{"compound": "BrO₆SrTl", "space_group": "P312, trigonal", "method": "MS2", "remark": "doubtful: it includes the strain energy of another functional's geometry", "formation energy [eV/atom]": -0.61}
{"compound": "In2Au2Al3Sb7", "space_group": "R3m", "method": "r2SCAN meta-GGA", "density [g/cm³]": 5.988, "mean distance to the nearest neighbour [Å]": 2.686, "lattice constant a [Å]": 4.457, "lattice constant c [Å]": 75.29, "mean distance from the Au site to its 4 nearest neighbours [Å]": 2.664}
{"compound": "Sc5Sb4Se", "space_group": "I4/m", "system": "+1.5% uniaxial strain along [100]", "method": "DFT (PBEsol)", "density of states within about 0.2 eV of the Fermi level [states/eV per atom]": 0.281, "energy relative to the unstrained cell [meV/atom]": 1.995, "uniaxial stress, positive in tension [GPa]": 1.831}
{"compound": "Fr₄HgP₂", "space_group": "R3̄m, rhombohedral", "method": "DFT (PBEsol)", "volume [Å³/atom]": 44.7}
{"compound": "La₄Se₃", "space_group": "R3̄m, rhombohedral", "method": "HSE06 hybrid DFT", "calculated band gap [eV]": 0.00}
{"compound": "CuSnO2", "space_group": "C2/m", "system": "-4.5% biaxial strain in the (010) plane", "method": "r2SCAN+D3(BJ)", "lattice constant a [Å]": 10.33, "lattice constant b [Å]": 5.079, "lattice constant c [Å]": 5.463, "density [g/cm³]": 5.847, "mean distance to the nearest neighbour [Å]": 1.988, "shortest distance from O to its first shell of neighbours [Å]": 1.922}
{"compound": "CoGe₂Ir₂PtSi₆", "space_group": "Pm, monoclinic", "method": "DFT-LDA", "density of states within about 0.4 eV of the Fermi level [states/eV per atom]": 0.297}
{"compound": "Cd4ZnSTe4", "space_group": "R3m", "method": "r2SCAN meta-GGA", "elastic Debye temperature [K]": 179.5}
{"compound": "FePdS2", "space_group": "P-6m2", "system": "on the lattice of VPdS2", "method": "r2SCAN meta-GGA", "magnetic moment [μB/atom]": 0.62}
{"compound": "Sr2Sb2O7", "space_group": "C2/m", "method": "HSE06 hybrid DFT", "volume [Å³/atom]": 18.0}
{"compound": "CsH₂O₄P", "space_group": "Fdd2, orthorhombic", "method": "r2SCAN meta-GGA", "volume [Å³/atom]": 14.7, "experimental value": "CsH2O4P (P21/m): volume = 14.67 Å³/atom (diffraction)"}
{"compound": "CaMgPF", "space_group": "P4/nmm", "method": "SCAN+rVV10", "formation energy [eV/atom]": -2.24}
{"compound": "BaO₆PbTa₂", "space_group": "P4/mmm, tetragonal", "system": "(001) biaxial strain, ε = -1%", "method": "r2SCAN meta-GGA", "lattice constant a [Å]": 4.032, "lattice constant c [Å]": 8.224, "density [g/cm³]": 9.965, "mean distance to the nearest neighbour [Å]": 2.191, "shortest distance from Ta to its first shell of neighbours [Å]": 2.016, "longest distance from Ta to its first shell of neighbours [Å]": 2.060}
{"compound": "HgSSnTe", "space_group": "P4/mmm, tetragonal", "method": "r2SCAN meta-GGA", "density of states within about 0.2 eV of the Fermi level [states/eV per atom]": 0.245, "mean Fermi velocity [10⁵ m/s]": 7.878}
{"compound": "CdPt₅", "space_group": "Cmmm, orthorhombic", "method": "DFT-LDA", "density of states within about 0.2 eV of the Fermi level [states/eV per atom]": 0.973}
{"compound": "As₂Cd", "space_group": "I4₁22, tetragonal", "system": "(110) biaxial strain, ε = +1%", "method": "SevenNet-l3i5+D3(BJ) (machine-learned potential)", "energy relative to the unstrained cell [meV/atom]": 1.091, "mean in-plane stress, positive in tension [GPa]": 0.692}